{"compound": "FeV", "space_group": "I4/mcm", "method": "PBEsol", "compression modulus [GPa]": 225, "observed": "FeV (Pm-3m): bulk modulus = 176 GPa (ultrasonic pulse-echo)"}
{"compound": "Cs3BiTe3", "space_group": "P213", "method": "r2SCAN+rVV10", "compression modulus [GPa]": 9}